First-principles data

At the DFT-r2SCAN level, Cu₃Sn (space group P6₃/mmc) shows a volume of 14.1 Å³/atom. Experimentally, Cu3Sn (Cmcm) has a volume of 14.27 Å³/atom (293 K, diffraction). According to DFT-HSE06, Pt₄Ag₃Sn (space group I4/mmm) has a computed band gap of 0.00 eV. At the rev-vdW-DF2 level, ScSe5 (space group Cmcm) shows a density of states within about 0.4 eV of the Fermi level of 0.401 states/eV per atom. According to DFT-r2SCAN, Pd₂In₃ (space group P3̄m1) (-2% biaxial strain in the (10-10) plane) has a lattice constant c of 5.458 Å, a density of 9.416 g/cm³, a mean distance to the nearest neighbour of 2.712 Å, a shortest distance from Pd to its first shell of neighbours of 2.705 Å, a longest distance from Pd to its first shell of neighbours of 3.165 Å and a strain normal to the (10-10) plane of 2.030 %. When unstrained Pd2In3 (D5_13, P-3m1) is measured, a = 4.52, c = 5.49 Å. At the DFT-HSE06 level, MnAu5Sb (space group P4/mmm) shows a density of states within about 0.2 eV of the Fermi level of 0.333 states/eV per atom, a spin polarisation near the Fermi level of -1.38 % and a largest spin moment on one atom of 4.565 μB. At the DFT-PBEsol level, V₃B₂ (space group P4/mbm) (remark: doubtful: two programs disagree under PBEsol) shows a reflectance at 589 nm of 48.68 %, an extinction coefficient at 589 nm of 2.635 and an extinction coefficient at 193 nm of 2.434. According to DFT (LDA), chalcopyrite AgInSe₂ (space group I4̄2d) (+0.5% biaxial strain in the (110) plane) has an energy relative to the unstrained cell of 0.319 meV/atom and a mean in-plane stress, positive in tension of 0.376 GPa. According to WC, Sn₇SSe₅Te (space group R3m) (on the lattice of Ge7SSe5Te) has a density of states within about 0.4 eV of the Fermi level of 0.196 states/eV per atom.